Calculated properties

When KVO(PO4) (Pna2_1, orthorhombic) is calculated with r2SCAN+U, the atomic volume is 13.3 Å³/atom. Experimentally, it has a volume of 13.35 Å³/atom (diffraction).
When Nb10Si3B3 (Fmm2) is calculated with r2SCAN, the average Bader charge of Nb is 0.83 e, the average Bader charge of Si is -1.38 e and the average Bader charge of B is -1.39 e.